CS$_{14}$ (space group R$\bar{3}$m), at 1.5 GPa by DFT-LDA -> atomic volume 21.0 Å^3/atom; vs measured: CS14 (R-3m) at ambient pressure: volume = 25.30 Å³/atom (diffraction)
magnesium germanium nitride (space group Cm) by GGA-PBEsol -> Debye temperature derived from elastic moduli 618.9 K
Lu2S3 (space group Pnma), -2% uniaxial strain along [001] by HSEsol -> calculated direct band gap 1.377 eV
TaPd (space group R$\bar{3}$m) by EAM (force field) -> energy relative to the P4/nmm phase 104.2 meV per atom
Ti$_2$IrAl$_5$ (space group C2/m) by r²SCAN -> ΔH$_f$ -0.45 eV/atom
LiCaH$_3$ (space group Pm$\bar{3}$m) by PBEsol+D3(BJ) -> static relative permittivity 18.1
CrP2 (space group P-6m2) by GGA-PBEsol -> Voigt–Reuss–Hill shear modulus 80.62 GPa, VRH Young's modulus 204.9 GPa, second-order elastic constant C$_{11}$ 189.2 GPa, second-order elastic constant C$_{12}$ 90.67 GPa, second-order elastic constant C$_{13}$ 99.24 GPa, second-order elastic constant C$_{33}$ 497.5 GPa
Zr$_4$PdSi$_4$ (space group C2/m) by vdW-DF2 -> calculated bandgap energy 0.00 eV
Si3TeO8 (space group C2) by GGA-PBEsol -> ΔH$_f$ -2.39 eV/atom
TaTiSi$_2$ (space group R$\bar{3}$m) by r²SCAN -> atomic volume 16.7 Å^3/atom
WMo2Te6 (space group C2/m), -1.2% biaxial strain in the (001) plane by HISS (remark: doubtful: the average over energy may be far from the value at the Fermi level itself, and can even change the other way) -> electronic density of states near the Fermi level (within about 0.2 eV) 0.385 states/eV per atom
CsVAs$_2$S$_7$ (space group C2) by MACE-MPA-0 (machine-learned potential) (remark: doubtful: it relaxed to a cell whose proportions differ from the given one's by over 8%) -> ΔH$_f$ -0.43 eV/atom
CdGePSb (space group Pc), P1 order with 50% unlike pairs by GGA-PBEsol -> ΔH$_f$ 0.05 eV/atom
CaZnO$_2$ (space group P2$_1$/m), at 2 GPa by r²SCAN -> density 4.571 g cm⁻³, average nearest-neighbor distance 2.013 angstrom, mean Zn-site bond distance (CN = 2) 1.990 angstrom
PdPtAuZn (space group I4/mmm) by PET-OMAD-S (machine-learned potential) -> ΔH$_f$ -0.33 eV/atom
Ga$_2$AlB$_2$P$_5$ (space group R3m), +2% uniaxial strain along [0001] by PET-OMAD-S (machine-learned potential) -> atomic volume 16.7 Å^3/atom
PtPd$_2$Au (space group P4/mmm), +1% biaxial strain in the (001) plane by PET-OMat-S (machine-learned potential) -> elastic strain energy 0.937 meV per atom, average in-plane normal stress (+ tensile, − compressive) 0.924 GPa
Cu$_2$ZnGeTe$_4$ (space group Ama2), +1.5% uniaxial strain along [010] by HSE -> calculated direct band gap 0.340 eV
BiBr$_2$I (space group C2/m) by HSE06+D3 -> calculated bandgap energy 3.32 eV
ordered Cd$_{0.75}$Mg$_{0.25}$S (space group R$\bar{3}$m) by GGA-PBEsol (remark: doubtful) -> direction-averaged hole mass m$_h$ (harmonic mean) 0.617 m_0
NaBi$_2$TaO$_6$ (space group R3), R3 order with 50% unlike pairs by GGA-PBEsol -> ΔH$_f$ -1.95 eV/atom
Mn2Pt5Co (space group P3m1), +3% biaxial strain in the (0001) plane, other dimensions held by PBEsol+DMFT -> largest long-lived d-shell local moment in the paramagnetic state 3.885 Bohr magnetons, maximum short-time (τ = 0) d-shell moment 3.995 Bohr magnetons
Ag$_2$Zn$_2$AlGaSe$_6$ (space group P1), -4.5% uniaxial strain along [010], other dimensions held by HISS -> calculated bandgap energy 1.82 eV
Ta$_2$Au (space group C2/m) by r²SCAN -> electronic density of states near the Fermi level (within about 0.2 eV) 0.763 states/eV per atom, Voigt–Reuss–Hill shear modulus 62.86 GPa, VRH Young's modulus 170.4 GPa, Hill-averaged Poisson ratio 0.355, v$_L$ (polycrystal) 4.010 km s⁻¹, shear sound speed (polycrystalline) 1.900 km s⁻¹
ordered Mo$_{0.25}$W$_{0.75}$Rh$_2$ (space group P$\bar{1}$) by MACE-MPA-0 (machine-learned potential) -> atomic volume 14.6 Å^3/atom
CaSc$_2$FeS$_6$ (space group R$\bar{3}$) by AM05+U+SOC -> electronic density of states near the Fermi level (within about 0.2 eV) 0.657 states/eV per atom, largest on-site spin moment 3.875 Bohr magnetons, maximum absolute site-resolved orbital moment m$_{orb}$ 0.038 Bohr magnetons
LaFCl2 (space group R3m), +1.5% uniaxial strain along [1-100] by HSE06+BSE (remark: doubtful) -> exciton binding energy (lowest direct state) 1.419 eV, lowest bright exciton energy 4.710 eV, refractive index at 589 nm including excitonic effects 1.873
AuSn$_4$InSb$_4$ (space group P2), at 6 GPa by GGA-PBEsol -> atomic volume 24.3 Å^3/atom
Y2MnZrS6 (space group R3), spins up-up-down by DFT-LDA -> net spin moment 0.17 μ_B/atom
C10H4F3NO2S (space group P21/c), at 4 GPa by r2SCAN+D3(BJ) -> calculated bandgap energy 2.85 eV
CaAg2Si2 (space group I4/mmm), +2.4% biaxial strain in the (100) plane, other dimensions held by HSE -> electronic density of states near the Fermi level (within about 0.2 eV) 0.255 states/eV per atom, elastic strain energy 12.95 meV per atom, average in-plane normal stress (+ tensile, − compressive) 4.155 GPa
Ti$_4$Rh$_4$Sb$_3$As (space group P$\bar{4}$3m) by HSE -> density 7.981 g cm⁻³, average nearest-neighbor distance 2.585 angstrom, unit-cell edge length a 6.010 angstrom, mean Sb-site bond distance (CN = 4) 2.620 angstrom